r²SCAN gives tetragonal Pb3SnSeTe3 (space group No. 123) an enthalpy of formation of -0.47 eV/atom. optB88-vdW gives tetragonal ordered ZnSn0.5Si0.5N2 (space group No. 82) a calculated band gap Eg of 1.51 eV. r²SCAN predicts that rhombohedral LiAgPb2I6 (space group No. 146) (at a pressure of 8 GPa) has a frequency of the lowest Γ-point optical mode (negative values denote imaginary frequencies) of 35.06 cm^-1, an average ε∞ of 6.749 and a long-wavelength index of refraction (isotropic average) of 2.598. GGA-PBEsol gives tetragonal Al3As2Sb (space group No. 119) (biaxial ε∥ = +2.25%, (110) plane) a frequency of the lowest Γ-point optical mode (negative values denote imaginary frequencies) of 68.42 cm^-1, an isotropic average of the lattice thermal conductivity tensor at 300 K of 33.41 W/(m·K), a phonon thermal conductivity κph in the plane normal to c at 300 K of 37.92 W/(m·K) and an average lattice thermal conductivity of the isotopically pure crystal at 300 K of 33.86 W/(m·K). HSE gives tetragonal Y2PdAg (space group No. 123) (+2% equibiaxial strain in (110), other strain components zero) (remark: without LO-TO splitting) a highest-frequency Γ mode without LO–TO splitting of 154 cm^-1. HSE06+D3(BJ) predicts that orthorhombic cupric selenide (CuSe) (space group No. 59) (constrained to the CuTe lattice) (remark: without LO-TO splitting) has a highest-frequency Γ mode without LO–TO splitting of 219 cm^-1. In the lab, unstrained CuSe (hexagonal CuSe, P63/mmc) shows a highest zone-centre phonon of 262 cm⁻¹ (powder, micro-Raman spectroscopy). TM predicts that B2 MnPd (space group No. 221) (biaxial ε∥ = +1.2%, (001) plane) (remark: not the ground state; doubtful) has a mean Fermi speed of 5.679 10⁵ m/s and an elastic strain energy of 0.740 meV/atom. r²SCAN gives tetragonal Ir2PdAl3 (space group No. 123) a density of electronic states g(E) within roughly 0.2 eV on either side of the Fermi level of 0.171 states/eV per atom, a ħω_p (directional average) of 5.268 eV, an ωp (basal plane) of 4.756 eV, a free-carrier plasma energy in the c direction of 6.165 eV, a directionally averaged resistivity–mean free path product of 17.60 10⁻¹⁶ Ω m² and a ρλ perpendicular to the c-axis of 20.43 10⁻¹⁶ Ω m². MS0 predicts that TaMn2Ga (space group P4/mmm) (remark: doubtful: it relaxed to a cell whose proportions differ from the given one's by over 8%) has a density of electronic states g(E) within roughly 0.4 eV on either side of the Fermi level of 0.396 states/eV per atom, a DOS spin polarization near EF of -71.27 % and a maximum local spin moment of 1.071 Bohr magnetons. optB88-vdW predicts that hexagonal Ti3RuAl3Sn2 (space group No. 189) has a density of electronic states g(E) within roughly 0.2 eV on either side of the Fermi level of 0.737 states/eV per atom. GGA-PBEsol gives In2Al2AsBi3 (space group P3m1) a C44 of 15.82 GPa, a Poisson's ratio (Voigt–Reuss–Hill average) of 0.307, a longitudinal sound speed in the polycrystalline material of 3.294 km/s, a polycrystalline transverse sound velocity of 1.737 km/s and a ΘD (elastic) of 181.4 K. SOGGA predicts that MgLa2ZrO6 (space group R-3) (on the lattice of MgLa2TiO6) has a frequency of the lowest Γ-point optical mode (negative values denote imaginary frequencies) of -73.60 cm^-1. r²SCAN gives L10 VPt (biaxial ε∥ = +2%, (001) plane) a calculated band gap Eg of 0.00 eV. r2SCAN+D3(BJ) gives trigonal HfPtS2Se2 (space group No. 164) an enthalpy of formation of -1.16 eV/atom. HSE predicts that cubic tin(IV) oxide (space group No. 205) (+1% uniaxial deformation along [111]) has a mean atomic volume of 11.0 Å3/atom. Experiment gives unstrained SnO2 (P42/mnm) a volume of 11.97 Å³/atom (diffraction). SevenNet-0 (machine-learned potential) predicts that tetragonal MgY2ScN (space group No. 123) has a compression modulus of 96 GPa. N12-SX predicts that rhombohedral ZnInAsSe (space group No. 160) has a calculated band gap Eg of 1.05 eV. r²SCAN gives MgLaAlPb2 (space group P3m1) a mean atomic volume of 29.2 Å3/atom. r²SCAN predicts that orthorhombic Al3P2As (space group No. 21) has an enthalpy of formation of -0.70 eV/atom. LDA gives tetragonal MgAt2 (space group No. 137) a mean atomic volume of 41.1 Å3/atom. PET-OMAD-S (machine-learned potential) predicts that trigonal Pt2PdAu3 (space group No. 164) has a mean atomic volume of 15.8 Å3/atom. rVV10 predicts that tetragonal SrMnAs (space group No. 129) (remark: not the ground state) has a polycrystalline transverse sound velocity of 2.207 km/s and a ΘD (elastic) of 252.7 K. GGA-PBEsol gives tetragonal ordered TaZrGe0.5Si0.5 (space group No. 99) a density of electronic states g(E) within roughly 0.2 eV on either side of the Fermi level of 0.662 states/eV per atom. r²SCAN predicts that RuPt2Al4 (space group R-3m) (+2% uniaxial strain along [0001]) has a lattice parameter a of 4.191 Å, a c-axis length of 21.01 Å, a mass density of 9.339 g/cm3, an average nearest-neighbor distance of 2.559 Å, a min. Ru–1NN distance of 2.587 Å and a largest Ru–ligand distance in the first coordination shell of 2.990 Å. HSE gives tetragonal Sr2Cr3As2O2 (space group No. 119) (biaxial ε∥ = -1%, (001) plane) a net spin moment of 0.37 μB per atom. r2SCAN+rVV10 gives triclinic NiSe6I2 (space group No. 2) a mean atomic volume of 27.7 Å3/atom. LDA predicts that cubic Nb3Rh (space group No. 225) has an enthalpy of formation of -0.22 eV/atom. r2SCAN+D3(BJ)-ATM predicts that rhombohedral BiSb3S2Te4 (space group No. 160) has an average electron effective mass of 0.16 m₀. optB88-vdW predicts that tetragonal LaPdP (space group No. 109) has an enthalpy of formation of -1.31 eV/atom. HSE gives orthorhombic titanium orthosilicate (TiSiO4) (space group No. 65) (at a pressure of 15 GPa) a calculated band gap Eg of 2.71 eV. r2SCAN50 predicts that Zn2Cd4SeTe5 (space group P3m1) (+1.5% biaxial strain in the (0001) plane) has a calculated minimum direct energy gap of 3.643 eV. LAK predicts that hexagonal Sc4InN2S (space group No. 187) has a mean atomic volume of 16.4 Å3/atom.